Calculated properties

CdZn6Se2Te5 (R3m) was studied in DFT (PBE), where its enthalpy of formation equals -0.50 eV per atom.
VTaO4 (Cmmm) (at 20 GPa) was studied in DFT (PBEsol), where its net magnetization equals 0.31 Bohr magnetons per atom.
Li2TiF6 (P42/mnm) (-0.5% [100] uniaxial strain) was studied in DFT (PBE) (remark: without LO-TO splitting), where its ω_max(Γ) equals 674 cm⁻¹.
Pt2NiAg2Cu7 (Pmmm) was studied in DFT (r2SCAN) (remark: doubtful), where its electronic density of states near the Fermi level (within about 0.4 eV) equals 0.433 states/eV per atom.
Within DFT (PBEsol), MnBC (P-6m2) is found to have an electronic density of states near the Fermi level (within about 0.2 eV) of 0.316 states/eV per atom, an avg. Fermi velocity vF of 4.674 10⁵ m/s, a spin polarization around the Fermi energy of -41.41 % and a maximum spin magnetic moment on a single atom of 3.356 μ_B.
lonsdaleite-type Sn was studied in MACE-MPA-0 (machine-learned potential), where its cell volume per atom equals 35.6 Å^3/atom. Experimentally, Sn (I41/amd) has a volume of 27.06 Å³/atom (298 K, diffraction).
FeTaTe4 (P2/m) was studied in DFT (PBE), where its electronic density of states near the Fermi level (within about 0.2 eV) equals 0.507 states/eV per atom, its spin polarization around the Fermi energy equals -35.89 % and its maximum spin magnetic moment on a single atom equals 0.870 μ_B.
Within optB88-vdW, TcN (P63/mmc) is found to have an enthalpy of formation of -0.13 eV per atom.
Within DFT (PBE), VO2 (Fm-3m) (at 3 GPa) is found to have a ρ of 5.189 g/cm3, a mean nearest-neighbour distance of 2.050 Å and a closest interatomic contact involving vanadium of 2.050 Å. Experimentally, VO2 (P21/c) at ambient pressure has a density of 4.65 g/cm³ (specific gravity).
Within DFT (r2SCAN), Mg5ZnO6 (P31m) is found to have a cell volume per atom of 11.8 Å^3/atom.
MgAl3B8 (C2/m) was studied in optB88-vdW (remark: doubtful: it includes the strain energy of another functional's geometry), where its ΔE vs. Pmmm order equals 4.593 meV/atom.
ordered Mg0.6Zn0.4O (C2/m) was studied in DFT (PBE), where its me* equals 0.28 m0.
ordered AgGaS0.5Se1.5 (P3m1) was studied in PBE+D3(BJ), where its ρ equals 5.565 g/cm3, its mean nearest-neighbour distance equals 2.538 Å, its unit-cell edge length a equals 4.217 Å, its lattice parameter c equals 12.09 Å and its average distance from the Ag site to its 4 nearest neighbors equals 2.486 Å.
MoNi (P4/mmm) ((001) plane strained biaxially by +0.8%) was studied in WC, where its computed band gap equals 0.00 eV.
Within PBE0, zinc-blende CdO is found to have a computed band gap of 1.65 eV. When CdO (Fm-3m) is measured, the band gap is 0.8 eV.
Within DFT (PBEsol), In3Cu5O4 (C2) is found to have an enthalpy of formation of -0.44 eV per atom.